lutetium chromite in Pnma, #62 by GGA-PBEsol (remark: not the ground state; doubtful) -> minimum distance from Lu to its nearest neighbors 2.167 Å
In3Se2S in Cm, #8 by PBE+D3(BJ) -> theoretical electronic band gap 0.44 eV
ordered W0.75Mo0.25O3 in I4mm, #107, under uniaxial strain of -1.6% in the [110] direction by GGA-PBEsol -> strain-induced change in total energy 2.514 meV per atom, uniaxial stress (+ tensile, − compressive) -3.461 GPa
ZrSnSSe3, nanosheet, uniaxial ε = +1.2% along the shortest lattice translation by MACE-MPA-0 (machine-learned potential) -> strain-induced change in total energy 1.012 meV per atom, in-plane uniaxial stress (+ tensile, − compressive) 0.627 N/m
RbCs4I3Br2 in P4/mmm, #123 by GGA-PBEsol -> formation energy per atom -2.01 eV/atom
Au2Pb in Fd-3m by r²SCAN -> V/N 21.9 Å^3/atom [experiment: volume 20.75 Å³/atom (diffraction)]
Ga3As2Sb in I-4m2, #119 by SevenNet-l3i5 (machine-learned potential) -> V/N 25.6 Å^3/atom
Ag3Zn in Pm-3m, #221 by WC -> bulk modulus K 119 GPa